Relaxed structures from a DFT study of interstitial Co in LiTaO3 (R3c)

They can include metastable forms and reference structures, such as a clean host or a free molecule. Learned potentials proposed many of the starting structures, and made any amorphous part.

A periodic cell (CoLi16O48Ta16, charge +3), relaxed in r2SCAN with forces of up to 0.53 eV/Å left:
81
Lattice="5.1374 -8.8982 0 -5.1374 -8.8982 0 -5.1374 -2.9661 -9.201" pbc="T T T"
Li -7.681 -16.285 -9.172
Li -2.61 -16.307 -9.176
Li -5.126 -11.899 -9.172
Ta -7.654 -10.351 -8.534
Ta -2.627 -10.349 -8.529
Ta -5.144 -5.996 -8.533
Ta -5.141 -14.831 -8.373
O -4.244 -19.408 -7.568
O -1.62 -11.761 -7.568
O -4.416 -4.42 -7.567
O -4.115 -16.142 -7.46
O -6.788 -15.059 -7.461
O -1.602 -15.029 -7.499
O -4.51 -13.287 -7.464
O -6.733 -11.668 -7.5
O -4.235 -10.596 -7.527
O -1.941 -8.891 -7.509
O -7.056 -8.832 -7.53
O -4.121 -7.268 -7.528
Li -5.144 -17.703 -6.926
Li -7.631 -13.386 -6.918
Li -2.64 -13.394 -6.93
Li -5.138 -8.899 -6.844
Ta 0.002 -11.869 -6.557
Ta -2.525 -16.35 -6.174
Ta -5.141 -11.813 -6.171
Ta -2.622 -7.441 -6.174
O -3.558 -17.63 -5.189
O -3.137 -14.742 -5.237
O -6.215 -13.148 -5.236
O -3.514 -12.062 -5.179
O -5.792 -10.308 -5.21
O -3.59 -8.762 -5.209
O -0.926 -7.706 -5.234
O -6.035 -7.624 -5.203
O -3.214 -5.9 -5.193
O -0.885 -13.091 -5.133
O -0.626 -10.49 -5.13
O -3.634 -3.112 -5.133
Li -5.139 -14.828 -4.699
Li -7.68 -10.356 -4.579
Li -2.605 -10.375 -4.583
Li -5.125 -5.963 -4.587
Co -0.003 -11.863 -3.975
Ta -2.615 -13.389 -3.901
Ta -5.141 -8.897 -3.857
Ta -0.018 -8.841 -3.9
Ta -2.519 -4.467 -3.894
O 0.816 -13.361 -2.983
O -1.705 -11.822 -2.984
O 0.887 -10.41 -2.983
O -1.669 -18.041 -2.924
O -1.59 -14.653 -2.896
O -4.219 -13.536 -2.908
O -4.091 -10.218 -2.924
O -1.621 -9.091 -2.895
O 0.664 -7.374 -2.915
O -4.512 -7.328 -2.929
O -1.585 -5.785 -2.91
O -1.923 -2.944 -2.905
Li -2.544 -16.345 -2.297
Li -5.124 -11.822 -2.303
Li -2.612 -7.418 -2.296
Li 0 -11.86 -1.746
Ta -0.037 -14.82 -1.573
Ta -2.541 -10.366 -1.574
Ta 2.567 -10.421 -1.575
Ta -0.003 -5.935 -1.595
O -3.565 -11.718 -0.672
O 1.907 -8.854 -0.675
O -3.488 -6.126 -0.667
O -1.018 -16.142 -0.632
O -0.621 -13.299 -0.561
O 1.549 -11.69 -0.563
O -0.933 -10.61 -0.558
O -3.192 -8.851 -0.626
O -0.991 -7.259 -0.617
O 1.636 -6.126 -0.613
O -0.657 -4.414 -0.618
O -0.936 -1.708 -0.625
Li -5.138 -8.899 -0.322

A periodic cell (CoLi16O48Ta16, charge +3, atomic moments summing to 2 μB), relaxed in r2SCAN with forces of up to 0.20 eV/Å left:
81
Lattice="5.1374 -8.8982 0 -5.1374 -8.8982 0 -5.1374 -2.9661 -9.201" pbc="T T T"
Li -7.674 -16.265 -9.173
Li -2.594 -16.296 -9.177
Li -5.126 -11.885 -9.172
Ta -7.654 -10.347 -8.525
Ta -2.639 -10.31 -8.538
Ta -5.144 -5.979 -8.533
Ta -5.136 -14.826 -8.369
O -4.238 -19.423 -7.555
O -1.649 -11.749 -7.59
O -4.423 -4.403 -7.553
O -4.119 -16.147 -7.455
O -6.785 -15.038 -7.455
O -1.605 -15.029 -7.502
O -4.512 -13.279 -7.453
O -6.737 -11.665 -7.495
O -4.24 -10.574 -7.521
O -1.94 -8.869 -7.5
O -7.046 -8.829 -7.525
O -4.12 -7.246 -7.521
Li -5.154 -17.727 -6.911
Li -7.644 -13.365 -6.928
Li -2.626 -13.393 -6.94
Li -5.132 -8.877 -6.849
Ta -0.064 -11.858 -6.551
Ta -2.521 -16.357 -6.182
Ta -5.143 -11.797 -6.173
Ta -2.62 -7.417 -6.171
O -3.544 -17.626 -5.18
O -3.181 -14.757 -5.233
O -6.219 -13.13 -5.22
O -0.966 -13.126 -5.226
O -3.524 -12.046 -5.174
O -0.625 -10.422 -5.19
O -5.793 -10.297 -5.202
O -3.584 -8.743 -5.207
O -0.925 -7.663 -5.218
O -6.038 -7.613 -5.197
O -3.217 -5.881 -5.182
O -3.673 -3.115 -5.082
Li -5.152 -14.816 -4.715
Li -2.547 -19.246 -4.561
Li -2.589 -10.356 -4.607
Li -5.136 -5.947 -4.604
Co 0 -11.857 -3.958
Ta -2.615 -13.404 -3.936
Ta -5.13 -8.89 -3.856
Ta -0.004 -8.823 -3.895
Ta -2.51 -4.467 -3.867
O -1.651 -11.83 -3.002
O -1.641 -18.019 -2.898
O -1.574 -14.638 -2.91
O -4.211 -13.521 -2.91
O 0.854 -13.391 -2.934
O 0.924 -10.315 -2.918
O -4.08 -10.21 -2.917
O -1.618 -9.095 -2.905
O 0.672 -7.351 -2.912
O -4.506 -7.331 -2.91
O -1.576 -5.787 -2.896
O -1.93 -2.923 -2.898
Li -2.538 -16.324 -2.299
Li -5.119 -11.814 -2.301
Li -2.598 -7.42 -2.293
Li 0.045 -11.839 -1.731
Ta -0.025 -14.803 -1.571
Ta -2.53 -10.356 -1.572
Ta 2.562 -10.387 -1.564
Ta 0.006 -5.92 -1.597
O -3.553 -11.702 -0.664
O 1.911 -8.824 -0.655
O -1.018 -16.12 -0.623
O -0.611 -13.283 -0.558
O -0.923 -10.6 -0.556
O -3.182 -8.848 -0.627
O -0.982 -7.244 -0.609
O -3.485 -6.125 -0.647
O 1.645 -6.091 -0.616
O -0.648 -4.401 -0.618
O -0.924 -1.693 -0.617
O 1.567 -11.668 -0.539
Li -5.134 -8.882 -0.394

A periodic cell (CoLi16O48Ta16, charge +1, atomic moments summing to 2 μB), relaxed in r2SCAN with forces of up to 0.18 eV/Å left:
81
Lattice="5.1374 -8.8982 0 -5.1374 -8.8982 0 -5.1374 -2.9661 -9.201" pbc="T T T"
Li -2.579 -16.309 -9.174
Li -5.137 -11.876 -9.169
Li -2.56 -7.411 -9.172
Ta -7.666 -10.37 -8.516
Ta -2.605 -10.351 -8.514
Ta -5.153 -5.979 -8.516
Ta -5.142 -14.832 -8.379
O -4.221 -19.451 -7.577
O -1.598 -11.724 -7.575
O -4.459 -4.42 -7.578
O -4.144 -16.169 -7.474
O -1.641 -15.054 -7.521
O -6.799 -15.021 -7.475
O -4.474 -13.296 -7.481
O -6.695 -11.688 -7.52
O -4.225 -10.585 -7.523
O -7.055 -8.846 -7.527
O -1.944 -8.847 -7.527
O -4.136 -7.263 -7.522
Li -2.572 -13.367 -6.886
Li -7.692 -13.337 -6.882
Li -5.138 -8.899 -6.851
Li -0.019 -8.886 -6.886
Ta -0.001 -11.871 -6.41
Ta -2.556 -16.338 -6.17
Ta -5.13 -11.846 -6.168
Ta -2.596 -7.421 -6.169
O -0.994 -13.218 -5.266
O -0.681 -10.324 -5.274
O -3.466 -3.147 -5.269
O -3.563 -17.656 -5.207
O -3.202 -14.788 -5.223
O -6.139 -13.178 -5.218
O -3.485 -12.053 -5.201
O -5.775 -10.322 -5.21
O -3.584 -8.738 -5.207
O -6.057 -7.631 -5.204
O -0.936 -7.624 -5.217
O -3.234 -5.883 -5.209
Li -7.67 -10.367 -4.585
Li -2.599 -10.353 -4.592
Li -5.143 -5.965 -4.595
Li 0 -5.932 -4.6
Co 0.005 -11.85 -3.99
Ta -2.56 -13.369 -3.915
Ta -5.142 -8.899 -3.857
Ta -0.029 -8.901 -3.918
Ta -2.562 -4.428 -3.914
O -1.657 -18.01 -2.913
O -1.563 -14.662 -2.915
O -4.198 -13.556 -2.931
O 0.875 -13.481 -2.923
O -1.838 -11.816 -2.923
O 0.966 -10.29 -2.923
O -4.123 -10.224 -2.914
O -1.644 -9.115 -2.917
O -4.493 -7.354 -2.917
O 0.633 -7.38 -2.937
O -1.577 -5.754 -2.928
O -1.932 -2.916 -2.922
Li -2.573 -7.412 -2.296
Li 2.566 -7.418 -2.293
Li 0.002 -2.963 -2.293
Li -0.018 -11.872 -1.769
Ta -0.002 -14.826 -1.573
Ta -2.563 -10.389 -1.573
Ta 2.556 -10.393 -1.571
Ta -0.003 -5.938 -1.629
O -1.011 -16.142 -0.63
O -0.626 -13.298 -0.573
O -3.57 -11.725 -0.646
O 1.548 -11.694 -0.574
O -0.93 -10.609 -0.571
O -3.199 -8.852 -0.631
O 1.905 -8.844 -0.648
O -1 -7.257 -0.637
O -3.479 -6.125 -0.642
O 1.64 -6.136 -0.633
O -0.645 -4.406 -0.64
O -0.935 -1.702 -0.625
Li -5.138 -8.899 -0.141

A periodic cell (CoLi16O48Ta16, charge +2, atomic moments summing to 1 μB), relaxed in r2SCAN with forces of up to 0.40 eV/Å left:
81
Lattice="5.1374 -8.8982 0 -5.1374 -8.8982 0 -5.1374 -2.9661 -9.201" pbc="T T T"
Li -2.587 -16.306 -9.18
Li -5.131 -11.898 -9.174
Li -2.555 -7.4 -9.166
Ta -7.648 -10.365 -8.523
Ta -2.617 -10.351 -8.527
Ta -5.143 -5.967 -8.518
Ta -5.144 -14.838 -8.376
O -4.221 -19.434 -7.581
O -1.627 -11.753 -7.563
O -4.459 -4.396 -7.572
O -4.129 -16.159 -7.462
O -6.8 -15.038 -7.477
O -1.621 -15.037 -7.512
O -4.497 -13.297 -7.473
O -6.719 -11.69 -7.506
O -4.232 -10.596 -7.528
O -1.955 -8.866 -7.52
O -7.043 -8.841 -7.525
O -4.13 -7.253 -7.526
Li -7.68 -13.366 -6.894
Li -2.615 -13.383 -6.912
Li -0.024 -8.857 -6.899
Li -5.124 -8.898 -6.849
Ta -0.022 -11.822 -6.474
Ta -2.53 -16.347 -6.178
Ta -5.139 -11.838 -6.171
Ta -2.608 -7.422 -6.173
O -0.669 -10.303 -5.3
O -3.551 -17.635 -5.194
O -3.147 -14.755 -5.232
O -6.192 -13.157 -5.227
O -3.5 -12.066 -5.192
O -5.784 -10.318 -5.215
O -3.588 -8.742 -5.21
O -6.043 -7.625 -5.2
O -0.933 -7.614 -5.219
O -3.233 -5.88 -5.21
O -0.911 -13.116 -5.149
O -3.601 -3.119 -5.15
Li -5.134 -14.818 -4.644
Li -7.679 -10.366 -4.577
Li -2.597 -10.357 -4.619
Li -5.131 -5.961 -4.579
Co -0.016 -11.838 -3.974
Ta -2.592 -13.388 -3.902
Ta -5.143 -8.909 -3.86
Ta -0.031 -8.852 -3.93
Ta -2.548 -4.467 -3.884
O -1.734 -11.809 -2.98
O 0.895 -10.363 -2.972
O -1.673 -18.036 -2.93
O -1.575 -14.657 -2.894
O -4.206 -13.536 -2.913
O 0.892 -13.5 -2.901
O -4.102 -10.234 -2.927
O -1.635 -9.102 -2.922
O -4.508 -7.37 -2.905
O 0.65 -7.374 -2.933
O -1.566 -5.78 -2.918
O -1.936 -2.935 -2.912
Li -5.139 -11.842 -2.29
Li -2.59 -7.422 -2.298
Li 2.58 -7.44 -2.298
Li 0.013 -11.898 -1.763
Ta -0.009 -14.836 -1.565
Ta -2.543 -10.38 -1.583
Ta 2.551 -10.406 -1.581
Ta 0 -5.936 -1.604
O -3.564 -11.715 -0.662
O 1.895 -8.852 -0.67
O -1.011 -16.162 -0.62
O -0.623 -13.313 -0.558
O 1.547 -11.697 -0.571
O -0.924 -10.62 -0.574
O -3.176 -8.857 -0.636
O -0.983 -7.264 -0.623
O -3.477 -6.14 -0.638
O 1.645 -6.132 -0.627
O -0.644 -4.409 -0.627
O -0.946 -1.706 -0.635
Li -5.128 -8.911 -0.231

A periodic cell (CoLi16O48Ta16, charge +2, atomic moments summing to 2.9 μB), relaxed in r2SCAN with forces of up to 0.64 eV/Å left:
81
Lattice="5.1374 -8.8982 0 -5.1374 -8.8982 0 -5.1374 -2.9661 -9.201" pbc="T T T"
Li -7.684 -16.293 -9.171
Li -2.597 -16.307 -9.173
Li -5.135 -11.89 -9.181
Ta -7.671 -10.367 -8.525
Ta -2.609 -10.345 -8.523
Ta -5.155 -5.99 -8.53
Ta -5.138 -14.833 -8.362
O -4.229 -19.446 -7.58
O -1.6 -11.733 -7.586
O -4.432 -4.428 -7.581
O -4.134 -16.17 -7.465
O -6.796 -15.033 -7.465
O -1.625 -15.046 -7.509
O -4.483 -13.293 -7.465
O -6.71 -11.681 -7.512
O -4.225 -10.585 -7.521
O -1.938 -8.863 -7.515
O -7.056 -8.844 -7.527
O -4.131 -7.264 -7.524
Li -7.665 -13.355 -6.903
Li -2.579 -13.371 -6.895
Li -5.135 -8.894 -6.852
Li -0.016 -8.874 -6.895
Ta 0 -11.896 -6.493
Ta -2.543 -16.352 -6.176
Ta -5.134 -11.824 -6.176
Ta -2.607 -7.429 -6.172
O -0.987 -13.154 -5.254
O -3.553 -17.648 -5.193
O -3.197 -14.78 -5.224
O -6.171 -13.164 -5.223
O -3.505 -12.05 -5.186
O -0.617 -10.39 -5.223
O -5.788 -10.315 -5.21
O -3.584 -8.75 -5.21
O -6.048 -7.625 -5.204
O -0.93 -7.648 -5.216
O -3.227 -5.895 -5.196
O -3.563 -3.163 -5.216
Li -5.141 -14.838 -4.649
Li -7.685 -10.381 -4.593
Li -2.591 -10.358 -4.599
Li -5.147 -5.948 -4.618
Ta -2.623 -13.397 -3.921
Co -0.034 -11.847 -3.934
Ta -5.137 -8.897 -3.856
Ta -0.016 -8.851 -3.903
Ta -2.523 -4.457 -3.905
O -1.65 -18.017 -2.907
O -1.571 -14.647 -2.919
O -4.229 -13.543 -2.921
O 0.869 -13.423 -2.935
O -1.796 -11.843 -2.939
O 0.937 -10.297 -2.916
O -4.107 -10.221 -2.918
O -1.629 -9.119 -2.915
O 0.656 -7.359 -2.926
O -4.499 -7.342 -2.921
O -1.582 -5.781 -2.915
O -1.939 -2.925 -2.918
Li -2.548 -16.32 -2.297
Li -5.138 -11.841 -2.301
Li -2.589 -7.43 -2.292
Li 0.024 -11.854 -1.726
Ta -0.012 -14.814 -1.581
Ta -2.555 -10.394 -1.575
Ta 2.561 -10.393 -1.573
Ta -0.007 -5.941 -1.6
O -3.57 -11.731 -0.658
O 1.91 -8.837 -0.654
O -3.481 -6.132 -0.653
O -1.017 -16.127 -0.638
O -0.613 -13.295 -0.564
O 1.557 -11.681 -0.554
O -0.934 -10.614 -0.56
O -3.192 -8.859 -0.634
O -0.993 -7.268 -0.628
O 1.637 -6.12 -0.62
O -0.662 -4.412 -0.629
O -0.932 -1.702 -0.624
Li -5.14 -8.889 -0.267

A periodic cell (CoLi16O48Ta16, charge +4, atomic moments summing to 1 μB), relaxed in r2SCAN with forces of up to 0.11 eV/Å left:
81
Lattice="5.1374 -8.8982 0 -5.1374 -8.8982 0 -5.1374 -2.9661 -9.201" pbc="T T T"
Li -7.673 -16.281 -9.177
Li -2.618 -16.303 -9.181
Li -5.124 -11.904 -9.178
Ta -7.644 -10.345 -8.532
Ta -2.644 -10.337 -8.536
Ta -5.145 -6.02 -8.547
Ta -5.14 -14.831 -8.37
O -4.245 -19.404 -7.552
O -1.634 -11.773 -7.569
O -4.394 -4.435 -7.569
O -4.107 -16.137 -7.451
O -6.783 -15.07 -7.452
O -1.588 -15.028 -7.488
O -6.744 -11.662 -7.487
O -4.243 -10.591 -7.525
O -1.943 -8.903 -7.495
O -7.046 -8.831 -7.524
O -4.121 -7.275 -7.526
O -4.522 -13.285 -7.449
Li -5.153 -17.7 -6.954
Li -2.647 -13.41 -6.965
Li -7.614 -13.387 -6.941
Li -5.134 -8.898 -6.835
Ta -0.006 -11.891 -6.615
Ta -2.516 -16.367 -6.181
Ta -5.137 -11.8 -6.174
Ta -2.634 -7.441 -6.178
O -3.554 -17.631 -5.176
O -3.142 -14.742 -5.237
O -6.225 -13.14 -5.227
O -3.519 -12.054 -5.164
O -5.79 -10.303 -5.202
O -3.592 -8.758 -5.202
O -0.925 -7.717 -5.226
O -6.038 -7.623 -5.194
O -3.212 -5.901 -5.184
O -0.881 -13.075 -5.134
O -0.609 -10.516 -5.108
O -3.672 -3.115 -5.106
Li -5.15 -14.827 -4.754
Li -7.672 -10.353 -4.568
Li -2.617 -10.36 -4.581
Li -5.127 -5.966 -4.585
Co -0.015 -11.853 -3.984
Ta -2.64 -13.41 -3.917
Ta -5.139 -8.896 -3.855
Ta -0.008 -8.815 -3.89
Ta -2.505 -4.476 -3.889
O 0.803 -13.312 -2.992
O -1.629 -11.843 -3.002
O 0.86 -10.427 -2.983
O -1.661 -18.045 -2.91
O -1.586 -14.641 -2.898
O -4.226 -13.533 -2.902
O -4.08 -10.212 -2.913
O -1.62 -9.11 -2.9
O 0.675 -7.368 -2.901
O -4.52 -7.322 -2.918
O -1.587 -5.793 -2.9
O -1.932 -2.939 -2.905
Li -2.538 -16.348 -2.298
Li -5.116 -11.817 -2.316
Li -2.618 -7.417 -2.302
Li 0.014 -11.857 -1.733
Ta -0.047 -14.819 -1.565
Ta 2.573 -10.425 -1.565
Ta -2.538 -10.349 -1.558
Ta -0.004 -5.934 -1.592
O -3.559 -11.72 -0.674
O 1.909 -8.852 -0.67
O -3.493 -6.128 -0.658
O -1.022 -16.136 -0.627
O -0.616 -13.294 -0.555
O -3.196 -8.852 -0.616
O -0.989 -7.262 -0.613
O 1.633 -6.115 -0.607
O -0.668 -4.42 -0.617
O -0.933 -1.71 -0.617
O 1.553 -11.684 -0.549
O -0.934 -10.609 -0.546
Li -5.145 -8.896 -0.451

A periodic cell (CoLi16O48Ta16, charge +4, atomic moments summing to 2.9 μB), relaxed in r2SCAN with forces of up to 0.20 eV/Å left:
81
Lattice="5.1374 -8.8982 0 -5.1374 -8.8982 0 -5.1374 -2.9661 -9.201" pbc="T T T"
Li -7.673 -16.267 -9.18
Li -2.614 -16.301 -9.182
Li -5.136 -11.894 -9.189
Ta -7.662 -10.351 -8.523
Ta -2.648 -10.32 -8.533
Ta -5.152 -6.018 -8.55
Ta -5.129 -14.828 -8.361
O -1.641 -11.759 -7.585
O -4.391 -4.441 -7.572
O -4.245 -19.43 -7.54
O -4.114 -16.154 -7.456
O -1.596 -15.046 -7.492
O -6.733 -11.666 -7.494
O -4.245 -10.572 -7.516
O -1.934 -8.894 -7.49
O -7.049 -8.842 -7.521
O -4.117 -7.268 -7.525
O -6.776 -15.062 -7.445
O -4.505 -13.286 -7.443
Li -7.618 -13.379 -6.972
Li -5.148 -17.727 -6.934
Li -2.614 -13.41 -6.944
Li -5.138 -8.88 -6.836
Ta -0.04 -11.925 -6.602
Ta -2.525 -16.378 -6.185
Ta -5.128 -11.785 -6.183
Ta -2.625 -7.437 -6.175
O -0.982 -13.151 -5.254
O -3.558 -17.647 -5.181
O -3.195 -14.781 -5.227
O -6.211 -13.148 -5.234
O -3.523 -12.046 -5.158
O -5.793 -10.309 -5.191
O -3.591 -8.754 -5.205
O -0.927 -7.715 -5.216
O -6.047 -7.631 -5.194
O -3.219 -5.897 -5.176
O -0.597 -10.53 -5.093
O -3.674 -3.138 -5.104
Li -5.151 -14.848 -4.767
Li -2.608 -10.352 -4.573
Li -5.151 -5.971 -4.632
Li -2.531 -19.242 -4.546
Co -0.009 -11.891 -3.96
Ta -2.645 -13.432 -3.949
Ta -5.128 -8.89 -3.852
Ta 0.011 -8.813 -3.871
Ta -2.467 -4.477 -3.911
O 0.795 -13.289 -3.008
O -1.629 -11.856 -3.004
O -1.634 -18.032 -2.886
O -1.566 -14.636 -2.918
O -4.22 -13.534 -2.906
O 0.917 -10.337 -2.926
O -4.075 -10.213 -2.914
O -1.615 -9.12 -2.901
O 0.682 -7.356 -2.897
O -4.509 -7.317 -2.915
O -1.583 -5.796 -2.901
O -1.949 -2.938 -2.907
Li -2.533 -16.338 -2.305
Li -5.114 -11.818 -2.316
Li -2.607 -7.42 -2.297
Li 0.014 -11.825 -1.713
Ta -0.051 -14.822 -1.557
Ta -2.542 -10.351 -1.556
Ta 2.561 -10.401 -1.558
Ta -0.004 -5.929 -1.589
O -3.559 -11.723 -0.674
O 1.909 -8.836 -0.651
O -3.497 -6.126 -0.654
O -1.025 -16.131 -0.627
O -0.612 -13.288 -0.563
O -3.2 -8.852 -0.62
O -0.995 -7.254 -0.612
O 1.639 -6.1 -0.606
O -0.672 -4.417 -0.621
O -0.931 -1.711 -0.611
O 1.555 -11.678 -0.543
O -0.938 -10.608 -0.541
Li -5.15 -8.898 -0.468

A periodic cell (CoLi16O48Ta16, charge +5, atomic moments summing to 1.9 μB), relaxed in r2SCAN with forces of up to 0.44 eV/Å left:
81
Lattice="5.1374 -8.8982 0 -5.1374 -8.8982 0 -5.1374 -2.9661 -9.201" pbc="T T T"
Li -5.116 -20.701 -9.169
Li -5.207 -11.875 -9.169
Li -7.663 -7.469 -9.166
Li -2.571 -7.417 -9.195
Ta -7.708 -10.387 -8.688
Ta -5.168 -14.903 -8.419
Ta -2.61 -10.322 -8.417
Ta -5.063 -5.923 -8.419
O -4.143 -19.529 -7.493
O -6.695 -11.626 -7.504
O -7.134 -8.896 -7.492
O -4.176 -16.193 -7.384
O -1.616 -15.062 -7.437
O -6.8 -15.043 -7.439
O -4.527 -13.32 -7.442
O -1.556 -11.664 -7.441
O -4.221 -10.538 -7.381
O -1.922 -8.833 -7.443
O -4.123 -7.265 -7.442
O -4.441 -4.419 -7.39
Li -5.151 -17.87 -7.016
Li -7.638 -13.319 -7.031
Li -5.191 -8.851 -7.034
Li -2.568 -13.343 -6.805
Ta -2.505 -16.268 -6.222
Ta -5.126 -11.947 -6.223
Ta -0.064 -11.837 -6.211
Li -7.701 -10.387 -6.24
Ta -2.568 -7.417 -6.169
O -3.188 -14.819 -5.172
O -6.211 -13.151 -5.191
O -0.99 -13.146 -5.169
O -3.536 -12.082 -5.167
O -0.568 -10.28 -5.201
O -3.561 -8.779 -5.165
O -6.061 -7.707 -5.183
O -0.903 -7.594 -5.153
O -3.256 -5.879 -5.166
O -3.344 -17.891 -5.035
O -6.11 -10.411 -5.048
O -3.394 -2.869 -5.047
Li -5.104 -14.775 -4.557
Li -0.069 -14.829 -4.564
Li -2.535 -10.443 -4.566
Co 2.568 -10.383 -4.047
Ta -2.569 -13.349 -3.858
Ta -5.015 -8.889 -3.879
Ta -0.077 -8.805 -3.869
Ta -2.623 -4.561 -3.887
O -1.697 -18.117 -2.899
O -1.568 -14.677 -2.886
O 0.898 -13.551 -2.889
O -4.218 -13.547 -2.881
O -1.917 -11.814 -2.891
O -4.129 -10.249 -2.89
O 1.115 -10.217 -2.896
O -4.538 -7.409 -2.854
O 0.67 -7.352 -2.898
O -1.569 -5.717 -2.866
O -1.99 -2.824 -2.906
O -1.596 -9.128 -2.849
Li -5.119 -11.857 -2.288
Li -0.008 -11.885 -2.292
Li -2.565 -7.409 -2.325
Li 2.558 -7.391 -2.276
Ta -0.069 -14.823 -1.553
Ta -2.542 -10.453 -1.55
Ta 0.041 -5.875 -1.551
Ta 2.565 -10.386 -1.282
O -1.047 -16.153 -0.569
O -0.91 -10.627 -0.558
O -3.227 -8.873 -0.644
O -0.986 -7.255 -0.649
O -3.504 -6.121 -0.64
O -0.624 -4.372 -0.564
O -0.656 -13.308 -0.541
O 1.603 -11.763 -0.48
O -3.564 -11.715 -0.542
O 1.858 -8.858 -0.482
O 1.642 -6.131 -0.538
O -0.895 -1.634 -0.483

A periodic cell (CoLi16O48Ta16, charge +5, atomic moments summing to 3.8 μB), relaxed in r2SCAN with forces of up to 0.11 eV/Å left:
81
Lattice="5.1374 -8.8982 0 -5.1374 -8.8982 0 -5.1374 -2.9661 -9.201" pbc="T T T"
Ta -7.659 -10.344 -8.517
Ta -2.655 -10.322 -8.53
Ta -5.15 -6.027 -8.549
Ta -5.128 -14.827 -8.341
O -1.642 -11.758 -7.587
O -4.388 -4.444 -7.574
O -4.242 -19.428 -7.534
O -1.59 -15.05 -7.481
O -6.726 -11.658 -7.487
O -4.249 -10.563 -7.51
O -1.944 -8.894 -7.485
O -7.037 -8.842 -7.516
O -4.122 -7.278 -7.522
O -4.115 -16.158 -7.444
O -6.774 -15.06 -7.427
O -4.5 -13.287 -7.428
Li -5.157 -17.731 -6.994
Li -7.613 -13.366 -7.024
Li -2.605 -13.41 -6.986
Li -5.137 -8.881 -6.834
Ta -0.04 -11.932 -6.606
Ta -2.516 -16.392 -6.193
Ta -5.115 -11.77 -6.188
Ta -2.645 -7.436 -6.184
O -3.553 -17.661 -5.168
O -3.198 -14.79 -5.229
O -6.2 -13.149 -5.239
O -0.968 -13.141 -5.247
O -5.785 -10.313 -5.176
O -3.594 -8.746 -5.193
O -0.935 -7.71 -5.218
O -6.053 -7.637 -5.183
O -3.236 -5.895 -5.165
O -3.511 -12.035 -5.145
O -0.588 -10.542 -5.083
O -3.69 -3.14 -5.101
Li -5.153 -14.843 -4.821
Li -5.169 -5.974 -4.656
Li -7.66 -10.362 -4.582
Li -2.61 -10.331 -4.591
Ta -2.656 -13.45 -3.979
Co 0.013 -11.852 -3.905
Ta 0.004 -8.784 -3.905
Ta -2.444 -4.49 -3.943
Ta -5.131 -8.886 -3.841
O 0.78 -13.241 -3.004
O -1.571 -11.869 -3.009
O -1.641 -18.038 -2.875
O -1.549 -14.612 -2.917
O -4.211 -13.538 -2.907
O 0.886 -10.379 -2.931
O -4.07 -10.209 -2.904
O -1.599 -9.157 -2.901
O 0.678 -7.362 -2.897
O -4.513 -7.308 -2.907
O -1.581 -5.793 -2.906
O -1.985 -2.938 -2.913
Li -2.544 -16.34 -2.299
Li -5.105 -11.826 -2.326
Li -2.606 -7.406 -2.298
Li 0.019 -11.821 -1.656
Ta -0.004 -5.93 -1.59
Ta -0.06 -14.839 -1.538
Ta 2.581 -10.401 -1.539
Ta -2.559 -10.331 -1.532
O -3.56 -11.728 -0.673
O 1.899 -8.841 -0.651
O -1.03 -16.141 -0.618
O -0.606 -13.29 -0.553
O -3.212 -8.847 -0.604
O -1.002 -7.254 -0.618
O -3.498 -6.124 -0.648
O 1.64 -6.106 -0.612
O -0.674 -4.414 -0.625
O -0.926 -1.709 -0.602
O 1.557 -11.673 -0.532
O -0.949 -10.613 -0.528
Li -5.155 -8.899 -0.45
Li -2.534 -13.308 -0.004
Li 2.523 -13.335 -0.003
Li -0.008 -8.925 -0.004

A periodic cell (CoLi16O48Ta16, charge +7), relaxed in r2SCAN with forces of up to 0.17 eV/Å left:
81
Lattice="5.1374 -8.8982 0 -5.1374 -8.8982 0 -5.1374 -2.9661 -9.201" pbc="T T T"
Li -2.57 -7.414 -9.2
Ta -7.715 -10.386 -8.72
Ta -5.18 -14.903 -8.43
Ta -2.601 -10.307 -8.435
Ta -5.062 -5.937 -8.428
O -4.135 -19.544 -7.506
O -6.683 -11.605 -7.517
O -7.157 -8.895 -7.508
O -4.188 -16.207 -7.385
O -1.614 -15.065 -7.412
O -6.792 -15.046 -7.423
O -4.532 -13.321 -7.42
O -1.555 -11.665 -7.431
O -4.214 -10.516 -7.374
O -1.919 -8.838 -7.425
O -4.122 -7.264 -7.429
O -4.422 -4.432 -7.386
Li -7.628 -13.323 -7.056
Li -5.196 -8.838 -7.051
Li -5.157 -17.879 -7.027
Li -2.57 -13.346 -6.804
Ta -5.096 -11.91 -6.258
Ta -0.057 -11.887 -6.255
Ta -2.556 -16.256 -6.241
Li -7.706 -10.379 -6.249
Ta -2.57 -7.419 -6.161
O -3.196 -14.82 -5.163
O -6.25 -13.073 -5.188
O -1.001 -13.143 -5.172
O -3.545 -12.082 -5.155
O -0.485 -10.293 -5.192
O -6.104 -7.766 -5.178
O -3.243 -5.866 -5.155
O -3.582 -8.77 -5.15
O -0.904 -7.613 -5.135
O -3.334 -17.897 -5.025
O -6.131 -10.418 -5.041
O -3.395 -2.847 -5.027
Li -5.105 -14.771 -4.562
Li -0.075 -14.834 -4.574
Li -2.536 -10.446 -4.548
Co 2.567 -10.391 -4.037
Ta -5.025 -8.905 -3.852
Ta -2.633 -4.555 -3.857
Ta -2.569 -13.35 -3.845
Ta -0.055 -8.796 -3.84
O -1.69 -18.126 -2.89
O -1.565 -14.683 -2.89
O -4.217 -13.54 -2.875
O 0.885 -13.541 -2.876
O -1.911 -11.813 -2.89
O -4.124 -10.272 -2.886
O 1.122 -10.206 -2.887
O -4.543 -7.411 -2.852
O 0.687 -7.34 -2.886
O -1.557 -5.717 -2.872
O -2 -2.832 -2.895
O -1.589 -9.136 -2.845
Li -2.566 -7.417 -2.359
Li -0.005 -11.87 -2.295
Li 2.571 -7.398 -2.283
Li 0.007 -2.964 -2.289
Ta -0.079 -14.824 -1.554
Ta -2.541 -10.46 -1.551
Ta 0.049 -5.869 -1.55
Ta 2.571 -10.38 -1.289
O -3.227 -8.877 -0.657
O -0.984 -7.253 -0.661
O -3.501 -6.118 -0.659
O -1.045 -16.153 -0.559
O -0.661 -13.308 -0.537
O 1.605 -11.753 -0.459
O -3.561 -11.722 -0.536
O -0.91 -10.628 -0.545
O 1.862 -8.855 -0.469
O 1.65 -6.122 -0.532
O -0.626 -4.375 -0.549
O -0.89 -1.636 -0.474
Li 0.024 -17.74 -0.018
Li -0.069 -8.903 -0.015
Li -2.529 -4.501 -0.002
